AlRu (Pm-3m), using the CoAl cell parameters by SevenNet-0 (machine-learned potential) => Voigt–Reuss–Hill shear modulus 39.60 GPa, E_VRH 115.3 GPa, elastic modulus C11 448.9 GPa, elastic modulus C12 420.2 GPa, elastic modulus C44 75.97 GPa, Poisson's ratio from the Hill-averaged bulk and shear moduli 0.455; vs measured: unstrained AlRu (B2, Pm-3m): Young's modulus = 267 GPa
Fe2Pt2Co3 (I4/mmm) by MACE-MPA-0 (machine-learned potential) => Voigt–Reuss–Hill shear modulus 86.05 GPa, E_VRH 225.1 GPa, elastic modulus C11 369.9 GPa, elastic modulus C12 70.02 GPa, elastic modulus C13 164.4 GPa, elastic modulus C33 229.2 GPa
CoO2Zn (Cm) by MACE-MPA-0 (machine-learned potential) => Voigt–Reuss–Hill shear modulus 41.86 GPa, E_VRH 113.5 GPa
Al2CoRh (P4/mmm) by MACE-MPA-0 (machine-learned potential) => Voigt–Reuss–Hill shear modulus 108.0 GPa, E_VRH 273.8 GPa, elastic modulus C11 322.9 GPa, elastic modulus C12 131.7 GPa, elastic modulus C13 137.5 GPa, elastic modulus C33 305.8 GPa
cubic perovskite SrNbO3 (Pm-3m) by PET-OMat-S (machine-learned potential) => Voigt–Reuss–Hill shear modulus 71.26 GPa, E_VRH 187.3 GPa, elastic modulus C11 320.9 GPa, elastic modulus C12 91.18 GPa, elastic modulus C44 51.24 GPa, Poisson's ratio from the Hill-averaged bulk and shear moduli 0.314
Pb2NbRuO6 (P4/mmm) by SevenNet-l3i5 (machine-learned potential) => Voigt–Reuss–Hill shear modulus 62.88 GPa, E_VRH 167.1 GPa, elastic modulus C11 281.1 GPa, elastic modulus C12 96.83 GPa, elastic modulus C13 103.6 GPa, elastic modulus C33 292.1 GPa
AsGaInP (Pmm2) by PET-OMAD-S (machine-learned potential) => Voigt–Reuss–Hill shear modulus 32.05 GPa, E_VRH 82.43 GPa
AlGaN2 (R-3m), using the ScGaN2 cell parameters by PET-OMAD-S+D3(BJ) (machine-learned potential) => Voigt–Reuss–Hill shear modulus 69.18 GPa, E_VRH 176.2 GPa, elastic modulus C11 329.1 GPa, elastic modulus C12 43.26 GPa, elastic modulus C13 5.55 GPa, elastic modulus C33 402.6 GPa
Ba2LaNbO6 (Fm-3m) by MACE-MPA-0 (machine-learned potential) => Voigt–Reuss–Hill shear modulus 35.40 GPa, E_VRH 96.85 GPa, elastic modulus C11 224.9 GPa, elastic modulus C12 71.21 GPa, elastic modulus C44 19.81 GPa, Poisson's ratio from the Hill-averaged bulk and shear moduli 0.368
Sr2HfRuO6 (C2/m) by MACE-MPA-0 (machine-learned potential) => Voigt–Reuss–Hill shear modulus 53.43 GPa, E_VRH 143.9 GPa
AlGaIn2Se6 (P-6m2) by DFT-PBEsol (remark: doubtful) => Voigt–Reuss–Hill shear modulus 19.37 GPa, E_VRH 52.83 GPa, elastic modulus C11 86.22 GPa, elastic modulus C12 69.23 GPa, elastic modulus C13 37.36 GPa, elastic modulus C33 122.2 GPa
Co2Fe3Pd (P4/mmm) by PET-OMat-S (machine-learned potential) => Voigt–Reuss–Hill shear modulus 68.66 GPa, E_VRH 182.0 GPa, elastic modulus C11 231.9 GPa, elastic modulus C12 126.8 GPa, elastic modulus C13 152.3 GPa, elastic modulus C33 239.0 GPa
CoMo3 (P4/mmm) by EAM (force field) => Voigt–Reuss–Hill shear modulus 98.51 GPa, E_VRH 253.9 GPa, elastic modulus C11 329.2 GPa, elastic modulus C12 120.9 GPa, elastic modulus C13 139.6 GPa, elastic modulus C33 347.7 GPa
HgSSnTe (P4/mmm) by PET-OMat-S (machine-learned potential) => Voigt–Reuss–Hill shear modulus 18.67 GPa, E_VRH 49.14 GPa, elastic modulus C11 54.47 GPa, elastic modulus C12 36.58 GPa, elastic modulus C13 25.76 GPa, elastic modulus C33 134.6 GPa
wurtzite InN (P63mc) by GFN1-xTB (tight binding) => Voigt–Reuss–Hill shear modulus 28.56 GPa, E_VRH 76.24 GPa, elastic modulus C11 118.8 GPa, elastic modulus C12 56.99 GPa, elastic modulus C13 52.35 GPa, elastic modulus C33 131.1 GPa; vs measured: C12 = 104 GPa (298 K); InN (P63mc): C11 = 225 GPa (film, grazing-incidence inelastic x-ray scattering), C13 = 108 GPa (film, grazing-incidence inelastic x-ray scattering), C33 = 265 GPa (film, grazing-incidence inelastic x-ray scattering)
Nb3O8W (C2/m) by SevenNet-0 (machine-learned potential) (remark: doubtful: it relaxed to a cell whose proportions differ from the given one's by over 8%) => Voigt–Reuss–Hill shear modulus 53.56 GPa, E_VRH 146.8 GPa